DFT results

DFT (r2SCAN) predicts that Ti6Ga2O [Fm-3m] has an isotropic shear modulus μ (Hill approximation) of 60.38 GPa, a modulus of elasticity (Hill average) of 159.2 GPa, a c11 of 183.9 GPa, a c12 of 126.8 GPa, a c44 of 99.16 GPa and an isotropic Poisson ratio (VRH) of 0.318.

SevenNet-0 (machine-learned potential) predicts that trigonal CN₄TaV₄ [P3m1, No. 156] has a lowest q = 0 optical phonon frequency ν_opt (minus sign if imaginary) of 56.22 cm-1.

DFT (r2SCAN) gives tetragonal ordered Mg₀.₅Zn₀.₅Se [P4̄m2, No. 115] (at 2 GPa) an a of 4.050 Å, a length of lattice vector c of 5.769 Å, a crystal density of 4.346 g/cm³, a ⟨dNN⟩ of 2.467 Å, a shortest center-to-vertex distance in the Zn coordination polyhedron of 2.447 Å and a longest Zn bond length in the first coordination shell of 2.447 Å.

hybrid DFT (HSE06) gives ZnAlPS [R3m] a computed direct gap Eg,dir of 3.142 eV.

PET-OMat-S (machine-learned potential) gives Mg2CdHgZn2Te6 [P2] (-2.4% biaxial strain in the (001) plane) an atomic volume of 29.0 Å³/atom.

hybrid DFT (HSE06) gives BaAg2Ga2 [I4/mmm] a density of states N(E) averaged over approximately EF ± 0.2 eV of 0.396 states/eV per atom.

SevenNet-l3i5 (machine-learned potential) predicts that tetragonal intermetallic HfCuAl [P4/nmm, No. 129] has an atomic volume of 16.6 Å³/atom.

SOGGA predicts that B5N4P [I-4m2] has an atomic volume of 6.8 Å³/atom.

r2SCAN+D3(BJ)-ATM gives double perovskite Ca₂LaO₆Ta a me* of 1.19 m_e.

DFT (r2SCAN) gives rhombohedral magnesium molybdenum bromide MgMoBr₆ [R3̄, No. 148] a magnetic moment per atom of 0.25 μB/atom.

DFT (LDA) predicts that orthorhombic iron ruthenium boride FeRuB₂ [Imm2, No. 44] has a heat of formation of -0.30 eV atom⁻¹.

DFT (r2SCAN) predicts that rhombohedral Bi [R3̄m, No. 166] (-1.6% biaxial strain in the (11-20) plane) (remark: without LO-TO splitting) has a maximum zone-center phonon frequency (no LO-TO splitting) of 112 cm-1. Experiment gives unstrained Bi (rhombohedral, R-3m) a highest zone-centre phonon of 100 cm⁻¹ (inelastic neutron scattering).

hybrid DFT (HSE06) gives alpha-NiS [P63/mmc] (remark: doubtful) a mean Fermi speed of 4.150 10⁵ m/s.

DFT (LDA) gives kesterite Ag₂Se₄SiZn a computed direct gap Eg,dir of 0.736 eV.

r2SCAN+SOC gives tetragonal copper silver silicide Cu₅AgSi [P4/mmm, No. 123] (on the lattice of Pd5AgSi) a density of states N(E) averaged over approximately EF ± 0.2 eV of 0.377 states/eV per atom.

DFT-PBEsol gives orthorhombic ordered BaSe₀.₈Te₀.₂ [Immm, No. 71] a static relative permittivity of 14.1.

EAM (force field) gives rhombohedral intermetallic Ta₃Mo₃Pt₂ [R32, No. 155] a lowest q = 0 optical phonon frequency ν_opt (minus sign if imaginary) of 75.07 cm-1.

r2SCAN+SOC gives cubic intermetallic Y₃LuAl₄ [Im3̄m, No. 229] a heat of formation of -0.45 eV atom⁻¹.

hybrid DFT (HSE06) gives triclinic ordered WOI₀.₅Br₁.₅ [P1, No. 1] a computed bandgap of 0.00 eV.

DFT (r2SCAN) predicts that trigonal zinc sulfide ZnS [P3m1, No. 156] (-1% biaxial strain in the (10-10) plane) (remark: without LO-TO splitting) has a maximum zone-center phonon frequency (no LO-TO splitting) of 347 cm-1. Experimentally, unstrained ZnS (F-43m) has a highest zone-centre phonon of 277 cm⁻¹ (Raman scattering at room temperature).

r2SCAN+D3(BJ) gives monoclinic barium lanthanum tantalum oxide Ba₂LaTaO₆ [C2/m, No. 12] a mean high-frequency relative permittivity of 4.319 and a static refractive index n(0) averaged over directions of 2.078.

hybrid DFT (HSE06) predicts that TiIrRhPt [Pmmm] (-1.5% uniaxial strain along [100]) has a density of states N(E) averaged over approximately EF ± 0.2 eV of 0.302 states/eV per atom, a mean Fermi speed of 7.163 10⁵ m/s, a strain energy per atom of 3.737 meV/atom and a uniaxial stress (+ tensile, − compressive) of -5.602 GPa.

DFT-PBEsol gives rhombohedral Al₃O₇P [R3m, No. 160] a me* of 0.42 m_e.

TPSSh predicts that trigonal yttrium indium gallium nitride YIn₂GaN₄ [P3m1, No. 156] has a computed direct gap Eg,dir of 1.216 eV.